First-principles data

crystal & symmetry & system & theory & result & measured \\
\hline
tetragonal CdIn2O4 & P-42m, no. 111 & - & B3LYP & computed minimum direct band gap 2.353 eV & - \\
triclinic BaCu2GeS3Se & P1, no. 1 & biaxially strained by -2% in the (100) plane & hybrid DFT (HSE06) & computed minimum direct band gap 1.777 eV & - \\
tetragonal Be2GeSiP4 & I-4, no. 82 & - & GAM & computed minimum direct band gap 1.750 eV & - \\
monoclinic Cs2SrMg2S4 & C2/m, no. 12 & biaxially strained by -0.8% in the (001) plane & hybrid DFT (HSE06) & computed minimum direct band gap 3.765 eV; elastic strain energy 0.765 meV atom⁻¹; average of the two in-plane principal stresses (tension taken as positive) -0.518 GPa & - \\
4H-GaSe & - & uniaxial [1-100] strain of +2% & HSE06+D3(BJ) & computed minimum direct band gap 1.660 eV & GaSe (P63mc): band gap 2.3 eV (film, 3 layers, 77 K, scanning tunnelling spectroscopy) \\
ScAlN2 & P4/mmm & at 8 GPa & DFT (LDA) & computed minimum direct band gap 0.541 eV & - \\
Cs2SrCdCl6 & Fm-3m & - & DD-PBE0 & computed minimum direct band gap 7.431 eV & - \\
rhombohedral GaBP2 & R3m, no. 160 & - & evGW@r²SCAN & computed minimum direct band gap 2.272 eV & - \\
rhombohedral Hg2Zn2SSe3 & R3m, no. 160 & - & HISS+SOC & computed minimum direct band gap 0.854 eV & - \\
monoclinic Ca2ZnO3 & P2_1/m, no. 11 & - & DD-RSH-CAM & computed minimum direct band gap 6.348 eV & - \\
Mg2In2S3Te2 & P-3m1 & - & r²SCAN+D3(BJ) & computed minimum direct band gap 1.999 eV & - \\
trigonal B3PAsSb & P3m1, no. 156 & biaxially strained by -2.25% in the (0001) plane & DFT (r2SCAN) & computed minimum direct band gap 1.965 eV & - \\